Simulation summary

Within r2SCAN+rVV10, monoclinic Ge₃As₂P (C2/m) is found to have a crystallographic density Dx of 4.83 g cm⁻³, a ΔE vs. competing phases of 0 meV atom⁻¹ and a crystal binding energy relative to isolated atoms of 3.69 eV atom⁻¹.
tetragonal Cd₄BeTe₅ (I-4) was studied in an optimally tuned hybrid (PBE-based), where its SR exact-exchange weight from optimal tuning equals 32.4 % and its spread of the WF selected for tuning equals 3.59 Å².
triclinic Bi₄O₇ (P-1) was studied in HSEsol, where its magnetic moment per atom equals 0.0 μB/atom.
Within DFT-HSE06, Cd2Zn2Te3Se (C2) is found to have a lattice thermal conductivity along the most conductive direction at 300 K from the Boltzmann transport equation with HSE06 of 5.52 W m⁻¹ K⁻¹.
Within r2SCAN+rVV10, the (0001) surface of Bi2Sn3Te6 (R-3m) is found to have a surface formation energy of 0.1 J/m².
cubic MgAl₇ (Fm-3m) (wavelength: 555, thickness: 10) was studied in DFT-r2SCAN, where its minimum principal-axis plasma energy ħω_p,min equals 10.07 eV, its ωp,mid/ωp,max (principal values) equals 1, its reflectance (555 nm) equals 89 %, its plasmonic quality factor −ε1/ε2 at 555 nm equals 2.08, its CIELAB lightness equals 95 and its a* equals -2.
Within Boltzmann equation in r2SCAN, with Al's mass set to 69.7, tetragonal Al₂CS (I-42d) (temperature: 300, grain: 20, mass of: Al, mass: 69.7) is found to have a share of κ_lat due to interband phonon tunnelling at 300 K (r2SCAN, Boltzmann equation, mass substitution on one element) of 0.55 %, a four-phonon contribution to the total scattering rate of heat-carrying phonons at 300 K with one element's mass modified (BTE, r2SCAN) of 3.4 %, a mean free path Λ50 at which the normalized cumulative κ_lat reaches 0.5 (r²SCAN BTE, one element's mass modified, T = 300 K) of 175.5 nm, a κph,a (300 K, r2SCAN BTE, modified mass for one atomic species) of 31.67 W m⁻¹ K⁻¹, a phonon thermal conductivity along the b axis at T = 300 K from r²SCAN Boltzmann transport calculations with the mass of one atomic species modified of 31.67 W m⁻¹ K⁻¹ and a κL along c at 300 K (r2SCAN BTE, mass of one atomic species changed) of 39.53 W m⁻¹ K⁻¹.
Within r2SCAN+rVV10, Cu3SbS3 (P212121) is found to have a lowest Γ-point optical vibrational wavenumber of 37 cm^-1, a frequency of the highest optical mode at the Γ point (LO–TO splitting included) of 352 cm^-1 and a mean wavenumber of the polar vibrational modes of 96 cm^-1.
trigonal Mg₂In₂S₅ (P-3m1) was studied in evGW0 from r2SCAN, where its lowest direct quasiparticle bandgap at the evGW₀ level equals 2.89 eV.
Within Boltzmann equation in r2SCAN, LaGe (Cmcm) (temperature: 300) (remark: without scattering by electrons or spins; metallic, and in good metals electrons carry most of the heat; the lattice part leaves out scattering by electrons, so may be too high) is found to have a r²SCAN-calculated mean κph at 300 K of 5.59 W m⁻¹ K⁻¹, a smallest principal value of the lattice thermal conductivity tensor at 300 K from the Boltzmann transport equation with r²SCAN of 3.96 W m⁻¹ K⁻¹ and a ratio of maximum to minimum directional lattice thermal conductivity at 300 K from the Boltzmann transport equation with the r2SCAN functional of 1.71.
the (110) gamma''-NbNi₃ surface (I4/mmm) (no spin) was studied in DFT-r2SCAN, where its surface formation energy equals 2.8 J/m².
Within DFT-r2SCAN, tetragonal SrMgIn₃ (I-4m2) is found to have an intraband plasma energy at the r2SCAN level of 4.27 eV, a ρ(300 K) for 8 nm × 8 nm wire from r2SCAN of 36.6 μΩ·cm, a phonon contribution to the resistivity at 77 K (Ziman formula, r2SCAN meta-GGA) of 4.02 μΩ·cm, an electron transport lifetime τtr at 300 K (Drude model, r2SCAN) of 14.1 fs, a r2SCAN phonon-limited TCR at 300 K of 0.345 % per K and a resistivity anisotropy ρ_max/ρ_min (r2SCAN) of 2.17.
rhombohedral Ta₄Nb₃ (R-3m) was studied in r2SCAN+D4, from the optical spectrum, where its plasma frequency of the conduction electrons equals 8.07 eV.
tetragonal CdIn₂SnAs₄ (I-42m) (temperature: 300, mass of: Sn, mass: 72.6) was studied in Boltzmann equation in r2SCAN+rVV10, with Sn's mass set to 72.6, where its mean relative phonon linewidth at 300 K (BTE, r2SCAN, one element's mass changed) equals 1.26 %, its share of κ_lat due to interband phonon tunnelling at 300 K (r2SCAN, Boltzmann equation, mass substitution on one element) equals 0.79 %, its four-phonon contribution to the total scattering rate of heat-carrying phonons at 300 K with one element's mass modified (BTE, r2SCAN) equals 18.9 % and its mean free path Λ50 at which the normalized cumulative κ_lat reaches 0.5 (r²SCAN BTE, one element's mass modified, T = 300 K) equals 345.6 nm.
Within r2SCAN+U, monoclinic Bi₂MgMnO₆ (P2₁/c) (temperature: 300, grain: 50) (remark: without scattering by spins) is found to have a phonon thermal conductivity κph in the direction where it is highest, from the Boltzmann equation with r2SCAN+U at 300 K of 1.87 W m⁻¹ K⁻¹, an average lattice thermal conductivity of the isotopically pure crystal at 300 K (BTE, r2SCAN+U) of 1.65 W m⁻¹ K⁻¹, an a-axis lattice thermal conductivity κ_lat at 300 K (r2SCAN+U, phonon BTE) of 1.85 W m⁻¹ K⁻¹, a r2SCAN+U phonon thermal conductivity in the b direction at 300 K from the Boltzmann transport equation of 1.45 W m⁻¹ K⁻¹ and a lattice thermal conductivity along the c axis at 300 K (BTE, r2SCAN+U) of 1.71 W m⁻¹ K⁻¹.
Within DFT-r2SCAN, rhombohedral Mn₃FeSi₄ (R3) is found to have a largest local moment of 2.11 μ_B, a magnetization of 0.91 T, a Fermi-level spin polarization magnitude of 53 % and a magnetic energy difference ΔE = E_other − EFM (lowest-energy other order) of 55 meV per magnetic atom.
Within Boltzmann equation in r2SCAN+U, pyrochlore Lu2V2O7 (Fd-3m) is found to have a r2SCAN+U BTE mode-averaged phonon linewidth normalized by frequency at 300 K of 13.3 %.
Mg2Ti3O8 (P31c) was studied in r2SCAN+rVV10, where its ΔHf equals -3.3 eV atom⁻¹.
CaCeV2O8 (I-4m2) was studied in DFT-HSE06, where its lattice thermal conductivity along the most conductive direction at 300 K from the Boltzmann transport equation with HSE06 equals 6.35 W m⁻¹ K⁻¹ and its ΔκL/κL from natural to isotopically pure composition (HSE06, 300 K) equals 0.16 %.
hexagonal cesium cadmium triiodide (P6₃/mmc) was studied in r2SCAN+rVV10, where its theoretical band-gap energy equals 2.4 eV.
Within r2SCAN+rVV10, the (001) orthorhombic silver chromate surface (no spin) is found to have an ionization potential (IP) of 6.3 eV.
AgCd3 (P-6m2) was studied in DFT-r2SCAN, where its shear modulus of elasticity equals 26 GPa and its elastic modulus (E) equals 69 GPa.
Cu3NbTe2Se2 (Cmm2) was studied in DFT-r2SCAN, where its volume equals 25 Å3/atom.
Within r2SCANh, rhombohedral dysprosium oxyfluoride (remark: 4f levels left out) is found to have a theoretical band-gap energy of 6.4 eV.
stannite-type copper zinc germanium sulfide was studied in AMSET (on HSE06's bands), where its photodiode electron mobility μn equals 473.9 cm2/V·s and its photodiode hole mobility μh equals 75.2 cm2/V·s.
Within DFT-r2SCAN, the (011) orthorhombic ZrFeCo surface (Imma) is found to have a surface formation energy of 2.4 J/m².
Within HSE06+D3, BiSbTeSe2 (R3m) is found to have a theoretical minimum vertical gap between the valence and conduction bands of 0.52 eV, a crystallographic density Dx of 7.35 g cm⁻³ and a ΔE vs. competing phases of -3 meV atom⁻¹. Measurements on BiSbTeSe2 (tetradymite solid solution, R-3m) find a band gap of 0.3 eV (77 K, scanning tunneling spectroscopy).
orthorhombic Ag₂GeS₃ (Cmc2₁) was studied in DFT-HSE06, where its theoretical minimum vertical gap between the valence and conduction bands equals 1.86 eV, its crystallographic density Dx equals 4.69 g cm⁻³ and its ΔE vs. competing phases equals -8 meV atom⁻¹. As measured, Ag2GeS3 (Cmc21) has a smallest direct gap of 2.13 eV (powder, UV-vis diffuse reflectance) and a density of 4.82 g/cm³ (orthorhombic, experimental).
Within DFT-r2SCAN, rock-salt lanthanum monotelluride (Fm-3m) is found to have an incompressibility of 58 GPa. Experimentally, it has a bulk modulus of 60.6 GPa.
Within DFT-r2SCAN, rhombohedral Y₃In₄ (R-3) is found to have a volume of 26 Å3/atom.
Within HSE06+D3, trigonal Bi₄In₂S₉ (P-3c1) is found to have a theoretical band-gap energy of 1.2 eV.
In2Ti6Si2O(PO4)12 (R-3) was studied in DFT-r2SCAN, where its incompressibility equals 79 GPa.